Calculated properties

GeC (Pnnm) by GGA-PBEsol => mean atomic volume 12 A^3/atom
Li2TaNbO6 (C2), +1% biaxial strain in the (100) plane by GGA-PBE => calculated min. direct gap 3.880 eV
Ba2YZn4O8 (Cmmm), on the lattice of Ba2YCu4O8 by r²SCAN (remark: doubtful: the average over energy may be far from the value at the Fermi level itself, and can even change the other way) => density of states within about 0.4 eV of the Fermi energy 0.196 states/eV per atom
Nb2SeS (No. 187) by PET-MAD-S 1.6 (machine-learned potential) => G_VRH 85.49 GPa, Young's modulus E in the Hill approximation 214.7 GPa, single-crystal elastic constant C11 203.8 GPa, single-crystal elastic constant C12 91.20 GPa, single-crystal elastic constant C13 119.1 GPa, single-crystal elastic constant C33 281.9 GPa
PtCoSi2 (No. 26) by PET-OMat-S (machine-learned potential) => mean atomic volume 13 A^3/atom
CdHgSTe (No. 160), (0001) biaxial strain, ε = -3% by HSE => calculated VBM–CBM gap 0.0 eV
SiO2 (No. 40), (100) biaxial strain, ε = -2% by DFT-LDA (remark: doubtful) => directional harmonic mean hole mass ⟨1/mh*⟩⁻¹ 4.312 m_0
MgTl2FeF7 (No. 74) by r²SCAN => maximum local spin moment 4.280 μB
Zn2SSe (No. 115), (110) biaxial strain, ε = +1.6% by GW (G0W0 from PBEsol) => calculated VBM–CBM gap 2.2 eV
Zn2ZrTiO6 (No. 12), (001) biaxial strain, ε = -1% by HSEsol => calculated VBM–CBM gap 3.8 eV
In2AlAs3 (No. 156) by GW (G0W0 from PBE) => calculated VBM–CBM gap 0.8 eV
Cd2Zn2S3Se (P3m1) by PET-OMAD-S (machine-learned potential) => minimum optical phonon frequency ω_min at the Γ point (imaginary modes negative) 35.59 cm^-1
Rb2PdC2 (P-3m1) by r²SCAN => calculated min. direct gap 1.727 eV [experimental value: smallest direct gap 2.77 eV (powder, diffuse reflectance)]
Au2CuSn3 (No. 8) by PET-OMat-S (machine-learned potential) => G_VRH 24.98 GPa, Young's modulus E in the Hill approximation 67.45 GPa, isotropic Poisson ratio (VRH) 0.350, polycrystalline longitudinal sound velocity 3.280 km s⁻¹, S-wave velocity of the polycrystalline material 1.576 km s⁻¹, elastic Debye temperature θD 187.2 K
GaAlCO (P3m1), +3.6% uniaxial strain along [0001] by GGA-PBEsol => length of lattice vector a 3.258 Å, c lattice constant 5.206 Å, D_calc 4.327 g/cm3, average nearest-neighbor distance 1.937 Å, shortest C nearest-neighbour distance 1.922 Å, longest C–neighbour distance in the first coordination sphere 1.944 Å
half-Heusler LuPtBi (F-43m) by GGA-PBEsol => density of states within about 0.4 eV of the Fermi energy 0.087 states/eV per atom
Ti2SSe2Te (P3m1) by r2SCAN+D3(BJ) => density of states within about 0.4 eV of the Fermi energy 0.436 states/eV per atom
ZnCdSn2O6 (No. 146) by AM05 => calculated VBM–CBM gap 1.0 eV
Pb2HfNbO6 (No. 123) by GGA-PBEsol => formation energy per atom -2.3 eV per atom
RuPt (No. 123), (001) biaxial strain, ε = +0.8% by WC (remark: without LO-TO splitting) => maximum zone-center phonon frequency (no LO-TO splitting) 207 cm^-1
LiLaSb2O7 (I-4m2) by DFT-LDA => mean atomic volume 13 A^3/atom
HfZr2N3 (No. 164) by WC => density of states within about 0.4 eV of the Fermi energy 0.261 states/eV per atom
AlBP2 (No. 115) by PET-OMAD-S (machine-learned potential) (remark: without LO-TO splitting) => maximum zone-center phonon frequency (no LO-TO splitting) 657 cm^-1
K2FeGaAs2 (No. 64) by GGA-PBE => formation energy per atom -0.2 eV per atom
DyGdPt (No. 62) by PBE+U => formation energy per atom -0.9 eV per atom
InAlP2 (No. 115) by GGA-PBEsol => single-crystal elastic constant C33 107.2 GPa, single-crystal elastic constant C44 49.60 GPa, isotropic Poisson ratio (VRH) 0.287, Vickers hardness HV from an empirical formula 5.736 GPa, polycrystalline longitudinal sound velocity 5.847 km s⁻¹, S-wave velocity of the polycrystalline material 3.196 km s⁻¹
ScTi3O4 (Cmmm) by MACE-MPA-0 (machine-learned potential) (remark: without LO-TO splitting) => maximum zone-center phonon frequency (no LO-TO splitting) 410 cm^-1
GeSe, ultrathin sheet by HSE06@PBE => electron affinity 3.1 eV
GaAlN2 (No. 141) by HSE06@PBE => calculated VBM–CBM gap 3.1 eV
Ti3B2Si (No. 194), (0001) biaxial strain, ε = +0.8% by CHGNet 0.3.0 (machine-learned potential) => elastic strain energy 0.584 meV per atom, average of the two in-plane principal stresses (tension taken as positive) 0.860 GPa
zinc-blende ZnS (No. 216), +0.75% [001]/[110] shear strain by GGA-PBEsol => minimum optical phonon frequency ω_min at the Γ point (imaginary modes negative) 279.8 cm^-1, average electronic part of the relative permittivity 6.064, mean long-wavelength refractive index 2.462 [experimental value: unstrained ZnS (cubic, F-43m): electronic permittivity 5.13; unstrained ZnS (zincblende, F-43m): refractive index 2.37 (average index)]
AuIn2Sn2 (No. 41), (001) biaxial strain, ε = +1.5% by MACE-MPA-0 (machine-learned potential) => elastic strain energy 1.575 meV per atom, average of the two in-plane principal stresses (tension taken as positive) 0.638 GPa